Computed values

formula	symmetry	system	method	remark	theoretical band gap [eV]	experiment
InTi₂N MAX phase	-	ε_[1-100] = -0.8%, uniaxial	PBEsol	-	0.00	unstrained InTi2N (Cr2AlC type, P63/mmc): band gap 0 eV (a metal, no gap)
yttrium gallium aluminum phosphide (Y₃GaAl₃P₇)	R3m	-	PBEsol	-	1.28	-
mercury zinc oxide (HgZnO₂)	R-3m	-1.6% isotropic strain within the (10-10) plane	SCAN	doubtful: a label or description may not fit the structure that was computed	1.24	-
PoPBr	P3m1	-	HSE06+D3(BJ)	-	0.37	-
Mg₂Pb₅Se₂Te₅	R3m	biaxially strained by +1.5% in the (0001) plane, cell otherwise fixed	HSE06	-	0.98	-
Na4CuBr5	R3m	-	HSE06	-	2.94	-
C₁₈H₁₂CuS₁₂	P-1	-	N12	-	0.00	-
Ni2GaS4	Fd-3m	-	HSEsol	-	0.00	-
AlGaNAs	P3m1	-	PBEsol	-	0.00	-
Cs4AuH3	Pmmm	-	TASK	-	3.29	-
Be₂Si₂BiAs₃	C2	-	DD-r2SCANH	-	1.09	-
Hf₃Zr₃VBi₂ intermetallic	P-62m	-	HSE12	-	0.00	-
Fe₃Ir intermetallic	P6₃/mmc	-1.5% isotropic strain within the (0001) plane	vdW-DF-cx	-	0.00	-
Pb₂Ge₃C	Cm	-	r2SCAN	-	0.00	-
KCN₅O₂	Cc	-	HSE03	-	4.05	-
CH₃SiNO	Pnma	under 4 GPa pressure	GW (G0W0 from HSE06)	-	8.90	-
gold zinc arsenide (AuZnAs)	F-43m	-	HSE06	-	0.00	-
Co	P4132	-	HSE06	-	0.00	Co (P63/mmc): band gap 0 eV (a metal, no gap)
Li2SnGeS4	Cm	-1.5% biaxial strain in the (100) plane	vdW-DF-cx	-	1.90	-
yttrium tin carbide (Y₂SnC)	P6₃/mmc	ε_[11-20] = -2.4%, uniaxial	TM	-	0.00	-
tin mercury zinc selenide (SnHg₂Zn₃Se₆)	C2	-	HSE06	-	0.00	-
magnesium niobium oxide (Mg₃Nb₆O₁₁)	P-3m1	-	GW (G0W0 from r2SCAN)	-	1.17	-
LaCuSe2	P63/mmc	-	HSE06	-	2.86	-
Ni₅Cu intermetallic	P-6m2	-	vdW-DF2	-	0.00	-
V6CrRu	Cmmm	at 20 GPa	PBEsol	-	0.00	-
Rb₂SeI₆	Fm-3m	-	HSEsol	-	1.35	-
AsTe	Fm-3m	-	PBEsol+SOC	-	0.00	-
C₂H₆Hg	P2₁/c	-	r2SCAN+D3(BJ)	-	4.60	-
beta-Nb₂C	-	ε_[11-20] = -1%, uniaxial	LDA	-	0.00	unstrained NbC0.5 (alloy, orthorhombic): band gap 0 eV (a metal, no gap)
C₈H₃₂B₆CrO₂	P2₁/c	under 3 GPa pressure	TASK	not the ground state; doubtful: the run may have ended in a false, metastable or unconverged electronic or spin state	1.53	-
Pt₂TaS₂Se₄	P3m1	same cell size and shape as TaSn₂S₂Se₄	HSE06	-	0.00	-
C6H8N2O2	P21/c	-1% biaxial strain in the (010) plane	HSE06+D3	-	3.23	-